DFT results

Task: estimate the PBE+D3 result for spinel ZnGa2O4 [Fd-3m].
Answer: calculated VBM–CBM gap 2.46 eV

Q: What does optB86b-vdW give for orthorhombic Ba2YCu3O7?
A: The formation energy is -2.02 eV/atom.
When it is measured, the formation enthalpy is -2660 kJ/mol (solution calorimetry).

Task: estimate the PBE0 result for inverse spinel CoFe2O4 [Imma].
Answer: effective isotropic shear modulus μ 75.4 GPa, aggregate Young's modulus 200 GPa and effective isotropic Poisson ratio 0.330
When CoFe2O4 (Fd-3m) is measured, the Poisson's ratio is 0.307 (polycrystal, 95% dense, ultrasonic longitudinal and transverse speeds).

Q: What does B3LYP give for NdFeO3 [Pnma]?
A: The formation energy is -2.77 eV/atom.
Experimentally, NdFeO3 (Pnma) has a formation enthalpy of -1362 kJ/mol (298.15 K).

Q: What does SCAN give for alpha-Cr2O3?
A: The lattice constant a is 4.940 Å and the lattice parameter c is 13.625 Å.
Experiment gives it a = 4.96, c = 13.59 Å (corundum).

Q: What does r2SCAN meta-GGA give for chalcopyrite ZnSnAs2 [I-42d]?
A: The calculated smallest valence-to-conduction band separation at the same k-point is 0.33 eV.
In experiments on it, the band gap is 0.7 eV.

Q: What does TASK give for B1 YN (at the r2SCAN geometry)?
A: The calculated VBM–CBM gap is 1.14 eV.
In experiments on it, the band gap is 1.5 eV.

Q: What does DFT-LDA give for La2ZrS5 [Pnma]?
A: The formation energy is -2.12 eV/atom.

Q: What does revPBE give for orthorhombic PbHfO3 [Pbam]?
A: The elastic constant C33 is 220 GPa, the elastic constant C44 is 68.6 GPa and the elastic constant C66 is 69.9 GPa.

Task: estimate the r2SCAN meta-GGA result for X2 phase Y2SiO5.
Answer: cell volume per atom 13.4 Å^3/atom
When it is measured, the volume is 13.83 Å³/atom (diffraction).

Task: estimate the r²SCAN+D4 result for Eu9MgB20O41S2 [P6_3/m].
Answer: formation energy -2.90 eV/atom

Q: What does r²SCAN0 give for Na2MoO4 [Fd-3m]?
A: The formation energy is -2.19 eV/atom.
In experiments on it, the formation enthalpy is -1465 kJ/mol (298 K).